First-principles data

At the LAK level, titanium vanadium molybdenum nitride (TiVMoN₃) (P3m1) (at 2 GPa) shows a density of states within about 0.2 eV of the Fermi level of 0.467 states/eV per atom.
At the DFT (PBEsol) level, a sheet of CrS₃Sb (-1.2% biaxial strain in its plane) shows a density of states within about 0.2 eV of the Fermi level of 0.397 states/eV per atom, a spin polarisation near the Fermi level of 80.29 %, a largest spin moment on one atom of 2.694 μB, an energy relative to the unstrained cell of 2.106 meV/atom and a mean in-plane stress, positive in tension of -0.905 N/m.
At the DFT (LDA) level, CGeNb₂ (P6₃/mmc) (on the lattice of Nb2CSn) shows a density of states within about 0.2 eV of the Fermi level of 0.477 states/eV per atom.
At the DFT (PBEsol) level, intermetallic PtFe₃ (P4/mmm) shows a density of states within about 0.2 eV of the Fermi level of 0.938 states/eV per atom, a mean Fermi velocity of 2.601 10⁵ m/s, a spin polarisation near the Fermi level of -58.02 % and a largest spin moment on one atom of 2.781 μB. In the lab, PtFe3 (Pm-3m) shows an ordered moment of 2.7 μB (for Fe).
At the DFT (r2SCAN) level, SiGe2C (R3m) shows a density of states within about 0.2 eV of the Fermi level of 0.252 states/eV per atom and a mean Fermi velocity of 8.764 10⁵ m/s.
At the DFT (PBE) level, ordered Sn₀.₄Ge₀.₃Si₀.₃ (Imm2) (remark: doubtful) shows a density of states within about 0.2 eV of the Fermi level of 0.078 states/eV per atom.
At the DFT (PBEsol) level, a sheet of niobium selenide (NbSe₂) (-0.5% biaxial strain in its plane) shows a density of states within about 0.2 eV of the Fermi level of 0.879 states/eV per atom, an energy relative to the unstrained cell of 0.913 meV/atom and a mean in-plane stress, positive in tension of -0.639 N/m.
At the DFT (PBEsol) level, intermetallic CuCoNi₂Al₄ (Pmmm) (+2% uniaxial strain along [010]) shows a density of states within about 0.2 eV of the Fermi level of 0.458 states/eV per atom, an energy relative to the unstrained cell of 1.537 meV/atom and a uniaxial stress, positive in tension of 2.028 GPa.
At the r2SCAN+rVV10 level, hexagonal close-packed Li (-2% uniaxial strain along [11-20]) shows a density of states within about 0.2 eV of the Fermi level of 0.453 states/eV per atom, a mean Fermi velocity of 8.458 10⁵ m/s, an energy relative to the unstrained cell of 0.238 meV/atom and a uniaxial stress, positive in tension of -0.201 GPa.
According to optB86b-vdW, potassium bismuth niobium oxide (K₂BiNbO₆) (Pmm2) (remark: doubtful) has a density of states within about 0.2 eV of the Fermi level of 0.146 states/eV per atom.
According to DFT (PBEsol), manganese telluride (MnTe) (P6₃/mmc) (remark: doubtful) has a density of states within about 0.2 eV of the Fermi level of 0.347 states/eV per atom.
At the rev-vdW-DF2 level, a sheet of GeS₄Sb₂ (on the lattice of GeSb2Se4) (remark: doubtful) shows a density of states within about 0.2 eV of the Fermi level of 0.141 states/eV per atom.